DFT results

Ba5Al6O14 in No. 36 / r²SCAN / lattice thermal conductivity in its best direction at 300 K by the Boltzmann equation in r2SCAN 3.50 W/(m K)
Mg2CdZn2Se5 in No. 44, (100) surface plane / r²SCAN+rVV10 / surface energy 0.55 J/m2
La4B2N5 in C2/m / r²SCAN / resistivity at 300 K of a square wire 8 nm wide in r2SCAN, with any correction for spin-orbit coupling 54.2 μΩ cm / Drude lifetime of the electrons at 300 K in r2SCAN, with any correction for spin-orbit coupling 21.6 fs / phonon-limited resistivity at 77 K by Ziman's formula in r2SCAN, with any correction for spin-orbit coupling 5.83 μΩ cm / plasma energy in r2SCAN, with any correction for spin-orbit coupling 1.98 eV / rise of the phonon-limited resistivity with temperature at 300 K in r2SCAN, with any correction for spin-orbit coupling 0.434 % per K / ratio of the highest to the lowest resistivity by direction in r2SCAN, with any correction for spin-orbit coupling 8.83
hafnium dioxide (HfO2) in No. 60, temperature: 300 / Boltzmann equation in r²SCAN / mean lattice thermal conductivity in r2SCAN at 300 K 13.27 W/(m K) / lattice thermal conductivity in its worst direction at 300 K by the Boltzmann equation in r2SCAN 9.66 W/(m K) / ratio of the best direction's lattice thermal conductivity to the worst's at 300 K by the Boltzmann equation in r2SCAN 1.57 / mean width of the phonons, as a share of their frequency, at 300 K by the Boltzmann equation in r2SCAN 1.34 % / share of the lattice thermal conductivity that is tunnelling between modes at 300 K by the Boltzmann equation in r2SCAN 2.43 % [measured: HfO2 (phase not stated): thermal conductivity 1.1 W/(m K) (298 K)]
spinel zinc gallium oxide / Boltzmann equation in r²SCAN / share of the lattice thermal conductivity that is tunnelling between modes at 300 K by the Boltzmann equation in r2SCAN 3.30 % / ratio of the best direction's lattice thermal conductivity to the worst's at 300 K by the Boltzmann equation in r2SCAN 1.00 / lattice thermal conductivity in its worst direction at 300 K by the Boltzmann equation in r2SCAN 23.68 W/(m K) / mean width of the phonons, as a share of their frequency, at 300 K by the Boltzmann equation in r2SCAN 1.54 % / mean lattice thermal conductivity in r2SCAN at 300 K 23.68 W/(m K) [measured: thermal conductivity 22.1 W/(m K) (single crystal, 295 K, laser flash diffusivity)]
HfZr3N4 in No. 164, spin-orbit: if heavy / the Boltzmann equation for a metal (on r²SCAN's electron-phonon coupling, with PBEsol's spin-orbit correction) / phonon-limited resistivity at 300 K 31.96 μΩ cm / phonon-limited resistivity at 300 K along the best direction in r2SCAN, with any correction for spin-orbit coupling 19.22 μΩ cm / ratio of the highest to the lowest resistivity by direction in r2SCAN, with any correction for spin-orbit coupling 2.49 / mean free path of electrons at 300 K in r2SCAN, with any correction for spin-orbit coupling 21.4 nm / Drude lifetime of the electrons at 300 K in r2SCAN, with any correction for spin-orbit coupling 37.3 fs / resistivity at 300 K of a square wire 8 nm wide in r2SCAN, with any correction for spin-orbit coupling 43.2 μΩ cm
Sc3SnN in No. 221 / G0W0 from r²SCAN / lifetime of electrons at 2 eV by G0W0 2.56 fs / inelastic mean free path of electrons at 2 eV by G0W0 0.6 nm / inelastic mean free path of electrons at 5 eV by G0W0 0.3 nm / lifetime of holes at 2 eV by G0W0 7.3 fs / inelastic mean free path of holes at 2 eV by G0W0 2.7 nm
ytterbium difluoride (YbF2) in No. 136, ISPIN = 1 / r²SCAN / density 6.92 g/cm³ / cohesive energy 5.18 eV/atom / states at Fermi level 0.929 per eV per atom [measured: YbF2 (cubic, Fm-3m): density 7.985 g/cm³]
hexagonal Li2O2 in P63/mmc / strained cells' levels (r²SCAN, without spin-orbit coupling) / electrons' deformation potential 4.1 eV
Tl2MgSiTe4 in No. 121 / r²SCAN / bulk modulus 24 GPa
MgMnFeTaO6 in R3 / r²SCAN+U / bulk modulus 180 GPa
Li12Mg6Al in No. 148 / r²SCAN+rVV10 / magnetic moment 0.00 μB/atom
Hf2Sn in Pnma / r²SCAN+rVV10 / magnetic moment 0.00 μB/atom
Li4Ge3SiO10 in No. 1 / r²SCAN / electronic permittivity by r2SCAN 2.61
Cu2FeI4 in No. 121 / Boltzmann equation in r²SCAN+rVV10 / share of the lattice thermal conductivity that is tunnelling between modes at 300 K by the Boltzmann equation in r2SCAN 3.74 % / mean width of the phonons, as a share of their frequency, at 300 K by the Boltzmann equation in r2SCAN 2.84 %
Hf2TiN2 in No. 166 / linear response in r²SCAN / electron-phonon coupling λ 0.33
Ca3Pb2Ga2SiO12 in I41/acd / Boltzmann equation in r²SCAN / share of the lattice thermal conductivity that is tunnelling between modes at 300 K by the Boltzmann equation in r2SCAN 18.04 % / ratio of the best direction's lattice thermal conductivity to the worst's at 300 K by the Boltzmann equation in r2SCAN 1.20 / lattice thermal conductivity in its worst direction at 300 K by the Boltzmann equation in r2SCAN 3.51 W/(m K) / mean width of the phonons, as a share of their frequency, at 300 K by the Boltzmann equation in r2SCAN 1.64 % / mean lattice thermal conductivity in r2SCAN at 300 K 3.74 W/(m K)
Y2ScTe4 in C2/m / r²SCAN / formation energy -1.59 eV/atom
gallium(III) antimonide (GaSb) / r²SCAN / formation energy -0.23 eV/atom [measured: formation enthalpy -41.9 kJ/mol]
HfIrSi in No. 62 / the bands' velocities (r²SCAN, with PBEsol's spin-orbit correction) / plasma energy in r2SCAN, with any correction for spin-orbit coupling 2.64 eV
Sc4SbS2 in No. 63 / r²SCAN / mean ε2 of the transitions between bands from 800 to 2500 nm 32.8 / mean absorption of a small sphere in water from 700 to 1350 nm 8.0 μm² per μm³ / mean absorption of a small sphere in water from 400 to 700 nm 23.3 μm² per μm³
Hf2SbO2 in No. 139 / r²SCAN / calculated band gap 0.00 eV
Mn12Ge5 in No. 87 / r²SCAN / largest atomic moment 3.85 μB / magnetisation 0.65 T / size of the spin polarisation at Fermi level 62 % / lead of parallel spins over the best other order -79 meV per magnetic atom
AgCuZnSiTe4 in I-4 / r²SCAN / lattice thermal conductivity in its best direction at 300 K by the Boltzmann equation in r2SCAN 3.01 W/(m K)